## Ba6YMn(BO3)6 in P-1
r²SCAN+U results
E_form: -3.1 eV per atom

## orthorhombic La3AlO6 in Cmc21
r²SCAN+rVV10 results
E_form: -3.7 eV per atom

## monoclinic Cu6Zn3Sn3Se4S8 in Cm
r²SCAN results
E_form: -0.5 eV per atom

## monoclinic KHg2Cl5 in P21/m
r²SCAN+rVV10 results
E_form: -1.2 eV per atom

## beta-GaO(OH)
r²SCAN results
E_form: -1.7 eV per atom
expt.: GaO(OH) (Pnma): formation enthalpy = -705.1 kJ/mol (powder, from solubility measurements and heat-capacity entropy)

## monoclinic SrBON in P21/c
r²SCAN results
E_form: -2.2 eV per atom

## YNiGa4 in Cmcm
r²SCAN results
E_form: -0.6 eV per atom

## monoclinic LaCuSe2 in P21/c
r²SCAN results
E_form: -1.5 eV per atom

## tetragonal K3VO4 in I-42m
r²SCAN results
E_form: -2.3 eV per atom

## Cs2AgBiCl6 double perovskite in Fm-3m
r²SCAN+rVV10 results
E_form: -1.6 eV per atom

## hexagonal BaBe3O4 in P-62c
HSE results
E_form: -2.8 eV per atom

## orthorhombic ZrTiIr in Imma
r²SCAN results
E_form: -0.8 eV per atom

## orthorhombic Cd3MnTe4 in Pmm2
r²SCAN+rVV10 results
E_form: -0.5 eV per atom

## Sr2Pd4Sn3 in P-62m
r²SCAN results
E_form: -0.7 eV per atom

## LaRhF6 in R-3
r²SCAN results
E_form: -3.1 eV per atom

## Th2PtAs2 in P63/mmc
rev-vdW-DF2 results
E_form: -1.3 eV per atom